Calculated properties

Compound, Space group, Case, Theory, Remark, V/N [A^3/atom], measured
CuAlCo₅, "I4mm, #107", -, MACE-MPA-0 (machine-learned potential), -, 11.4, -
WYO₄, "I4₁/a, #88", -, r2SCAN, -, 12.5, -
Pb, "Pm3̄n, #223", -, r2SCAN, -, 31.9, Pb (Fm-3m): volume 30.33 Å³/atom (diffraction)
VBAsO, P4/nmm, -, r2SCAN, -, 13.8, -
In₃AgZr₄, "P4/mmm, #123", -, r2SCAN, -, 21.4, -
In₈PdCe₂, "P4/mmm, #123", -3% uniaxial strain along [100], PBEsol, -, 23.3, -
Zn₃Mg₂S₂Te₃, "R3m, #160", -, r2SCAN, -, 26.4, -
HI₃, "P2₁/m, #11", at 6 GPa, rev-vdW-DF2, -, 26.5, -
Ni₃Sr₄Sb, "Pmm2, #25", -, MACE-MPA-0 (machine-learned potential), -, 28.5, -
stannite ZnCu₂GeS₄, -, -, PET-MAD-S 1.6 (machine-learned potential), -, 18.6, -
AgBaPO₄, "P4̄2c, #112", -, SevenNet-0+D3(BJ) (machine-learned potential), -, 20.3, -
C₂H₆Zn, "P2₁/c, #14", -, r2SCAN+D3(BJ), doubtful: two programs disagree under rVV10, 9.3, -